Calculated properties

NaBaBO3 (C2/m) was studied in DFT (r2SCAN), where its shear modulus equals 29.7 GPa, its Young's modulus equals 78.5 GPa, its Poisson ratio equals 0.32, its density equals 4.50 g/cm³, its hydrostatic bulk modulus equals 70.0 GPa and its universal anisotropy index equals 4.7.

Within DFT (r2SCAN), MnNiAl2 (P4/mmm) is found to have a shear modulus of 66.7 GPa, a Young's modulus of 170 GPa, a Poisson ratio of 0.27, a density of 5.48 g/cm³, a hydrostatic bulk modulus of 126 GPa and a universal anisotropy index of 4.7.

Within r2SCAN+U, NiSb2O4 (P4_2/mbc) is found to have a shear modulus of 22.0 GPa, a Young's modulus of 59.2 GPa, a Poisson ratio of 0.35, a density of 5.75 g/cm³, a hydrostatic bulk modulus of 64.0 GPa and a universal anisotropy index of 4.1.

CaZnAl (Pnma) was studied in DFT (r2SCAN), where its shear modulus equals 35.4 GPa, its Young's modulus equals 86.8 GPa, its Poisson ratio equals 0.23, its density equals 3.42 g/cm³, its hydrostatic bulk modulus equals 52.7 GPa and its universal anisotropy index equals 0.50.

Within r2SCAN+rVV10, TiSe2 (R-3m) is found to have a shear modulus of 17.3 GPa, a Young's modulus of 44.4 GPa, a Poisson ratio of 0.29, a density of 5.01 g/cm³, a hydrostatic bulk modulus of 29.5 GPa and a universal anisotropy index of 8.8. As measured, TiSe2 (hexagonal, P-3m1) has a density of 5.26 g/cm³.

Bi2WO4(TeO3)2 (C2/c) was studied in r2SCAN+rVV10, where its shear modulus equals 30.5 GPa, its Young's modulus equals 78.7 GPa, its Poisson ratio equals 0.29, its density equals 7.93 g/cm³, its hydrostatic bulk modulus equals 61.1 GPa and its universal anisotropy index equals 1.3.

BaAuScTe3 (P2_1/m) was studied in r2SCAN+rVV10, where its shear modulus equals 16.6 GPa, its Young's modulus equals 43.6 GPa, its Poisson ratio equals 0.31, its density equals 6.89 g/cm³, its hydrostatic bulk modulus equals 35.7 GPa and its universal anisotropy index equals 3.9.

Y3Mg3PdCuGa (P-6) was studied in DFT (r2SCAN), where its shear modulus equals 25.2 GPa, its Young's modulus equals 67.2 GPa, its Poisson ratio equals 0.33, its density equals 4.88 g/cm³, its hydrostatic bulk modulus equals 66.3 GPa and its universal anisotropy index equals 1.9.

Within r2SCAN+rVV10, C26H46O4 (P-1) is found to have a shear modulus of 6.7 GPa, a Young's modulus of 17.4 GPa, a Poisson ratio of 0.30, a density of 1.20 g/cm³, a hydrostatic bulk modulus of 12.3 GPa and a universal anisotropy index of 8.6.

Within DFT (r2SCAN), CrSi (P4/nmm) is found to have a shear modulus of 157 GPa, a Young's modulus of 384 GPa, a Poisson ratio of 0.22, a density of 5.75 g/cm³, a hydrostatic bulk modulus of 228 GPa and a universal anisotropy index of 0.80. When CrSi (FeSi type, P213) is measured, the density is 5.44 g/cm³. When CrSi (P213) is measured, the Young's modulus is 269.78 GPa.

Within DFT (r2SCAN), SrScO(AsO4) (C2/c) is found to have a shear modulus of 37.3 GPa, a Young's modulus of 99.2 GPa, a Poisson ratio of 0.33, a density of 4.34 g/cm³, a hydrostatic bulk modulus of 95.3 GPa and a universal anisotropy index of 5.2.

Ti6Co5Pt (Immm) was studied in DFT (r2SCAN), where its shear modulus equals 82.5 GPa, its Young's modulus equals 213 GPa, its Poisson ratio equals 0.29, its density equals 7.79 g/cm³, its hydrostatic bulk modulus equals 169 GPa and its universal anisotropy index equals 0.04.

Within DFT (r2SCAN), LuMn2 (Cmcm) is found to have a shear modulus of 52.4 GPa, a Young's modulus of 122 GPa, a Poisson ratio of 0.16, a density of 8.63 g/cm³, a hydrostatic bulk modulus of 59.3 GPa and a universal anisotropy index of 0.05.

Within DFT (r2SCAN), YCu2In5 (Immm) is found to have a shear modulus of 28.4 GPa, a Young's modulus of 75.4 GPa, a Poisson ratio of 0.33, a density of 7.59 g/cm³, a hydrostatic bulk modulus of 71.8 GPa and a universal anisotropy index of 0.33.

K4MnRu4(CO3)8·8H2O (P-1) was studied in r2SCAN+U+rVV10, where its shear modulus equals 12.2 GPa, its Young's modulus equals 32.4 GPa, its Poisson ratio equals 0.33, its density equals 2.93 g/cm³, its hydrostatic bulk modulus equals 27.6 GPa and its universal anisotropy index equals 2.6.

SmFeSi (P4/nmm) was studied in DFT (r2SCAN), where its shear modulus equals 44.2 GPa, its Young's modulus equals 113 GPa, its Poisson ratio equals 0.28, its density equals 6.82 g/cm³, its hydrostatic bulk modulus equals 85.5 GPa and its universal anisotropy index equals 0.65.

La3Ni4In2 (C2/m) was studied in DFT (r2SCAN), where its shear modulus equals 21.5 GPa, its Young's modulus equals 59.0 GPa, its Poisson ratio equals 0.37, its density equals 7.58 g/cm³, its hydrostatic bulk modulus equals 76.3 GPa and its universal anisotropy index equals 1.2.

Within DFT (r2SCAN), Dy2O3 (R-3c) is found to have a shear modulus of 67.4 GPa, a Young's modulus of 176 GPa, a Poisson ratio of 0.31, a density of 8.55 g/cm³, a hydrostatic bulk modulus of 148 GPa and a universal anisotropy index of 0.21. In experiments on Dy2O3 (Ia-3), the shear modulus is 65 GPa (ceramic, 298 K, extrapolated to zero porosity), the Young's modulus is 168 GPa (ceramic, 298 K, extrapolated to zero porosity), the Poisson's ratio is 0.313 (293 K), the density is 8.16 g/cm³ and the bulk modulus is 144 GPa (powder, sonic resonance).

LiAgHgI4 (I-4) was studied in r2SCAN+rVV10, where its shear modulus equals 5.6 GPa, its Young's modulus equals 15.1 GPa, its Poisson ratio equals 0.35, its density equals 5.44 g/cm³, its hydrostatic bulk modulus equals 16.9 GPa and its universal anisotropy index equals 1.7.

Ba8Pt4Sc3O18 (Pm-3m) was studied in DFT (r2SCAN), where its shear modulus equals 55.1 GPa, its Young's modulus equals 142 GPa, its Poisson ratio equals 0.29, its density equals 6.98 g/cm³, its hydrostatic bulk modulus equals 114 GPa and its universal anisotropy index equals 0.23.

Within DFT (r2SCAN), LiO3 (Imm2) is found to have a shear modulus of 26.5 GPa, a Young's modulus of 66.3 GPa, a Poisson ratio of 0.25, a density of 2.35 g/cm³, a hydrostatic bulk modulus of 39.8 GPa and a universal anisotropy index of 1.2.

Within DFT (r2SCAN), MgCu4Zn8 (I4/mmm) is found to have a shear modulus of 50.3 GPa, a Young's modulus of 131 GPa, a Poisson ratio of 0.30, a density of 7.40 g/cm³, a hydrostatic bulk modulus of 108 GPa and a universal anisotropy index of 0.86.

ScAg2 (I4/mmm) was studied in DFT (r2SCAN), where its shear modulus equals 40.2 GPa, its Young's modulus equals 106 GPa, its Poisson ratio equals 0.32, its density equals 7.78 g/cm³, its hydrostatic bulk modulus equals 98.5 GPa and its universal anisotropy index equals 2.4.

Within DFT (r2SCAN), HfZrMo4 (F-43m) is found to have a shear modulus of 66.1 GPa, a Young's modulus of 179 GPa, a Poisson ratio of 0.35, a density of 9.99 g/cm³, a hydrostatic bulk modulus of 201 GPa and a universal anisotropy index of 0.06.

Ti2Ni2Pt2ZnAl (P-4m2) was studied in DFT (r2SCAN), where its shear modulus equals 36.2 GPa, its Young's modulus equals 102 GPa, its Poisson ratio equals 0.41, its density equals 10.5 g/cm³, its hydrostatic bulk modulus equals 192 GPa and its universal anisotropy index equals 11.

Nb4Co2N (Fd-3m) was studied in DFT (r2SCAN), where its shear modulus equals 103 GPa, its Young's modulus equals 269 GPa, its Poisson ratio equals 0.31, its density equals 8.57 g/cm³, its hydrostatic bulk modulus equals 231 GPa and its universal anisotropy index equals 0.00.

Ta3Ni20B6 (Fm-3m) was studied in DFT (r2SCAN), where its shear modulus equals 106 GPa, its Young's modulus equals 280 GPa, its Poisson ratio equals 0.32, its density equals 10.2 g/cm³, its hydrostatic bulk modulus equals 265 GPa and its universal anisotropy index equals 0.00.

Within r2SCAN+U, CuCoF5 (C2/c) is found to have a shear modulus of 26.4 GPa, a Young's modulus of 63.8 GPa, a Poisson ratio of 0.21, a density of 4.12 g/cm³, a hydrostatic bulk modulus of 34.1 GPa and a universal anisotropy index of 8.5.

Within DFT (r2SCAN), V2Pd3Pt (Pmm2) is found to have a shear modulus of 85.9 GPa, a Young's modulus of 224 GPa, a Poisson ratio of 0.31, a density of 11.8 g/cm³, a hydrostatic bulk modulus of 191 GPa and a universal anisotropy index of 1.0.

Within DFT (r2SCAN), CdGeAsP (Cc) is found to have a shear modulus of 34.8 GPa, a Young's modulus of 89.0 GPa, a Poisson ratio of 0.28, a density of 5.07 g/cm³, a hydrostatic bulk modulus of 67.3 GPa and a universal anisotropy index of 0.68.

BaSr2CrO5 (I4/mcm) was studied in r2SCAN+U, where its shear modulus equals 51.9 GPa, its Young's modulus equals 130 GPa, its Poisson ratio equals 0.25, its density equals 5.30 g/cm³, its hydrostatic bulk modulus equals 86.6 GPa and its universal anisotropy index equals 0.14.

Within DFT (r2SCAN), SrMgAu2Al2 (P-3m1) is found to have a shear modulus of 37.3 GPa, a Young's modulus of 94.9 GPa, a Poisson ratio of 0.27, a density of 7.14 g/cm³, a hydrostatic bulk modulus of 66.6 GPa and a universal anisotropy index of 0.54.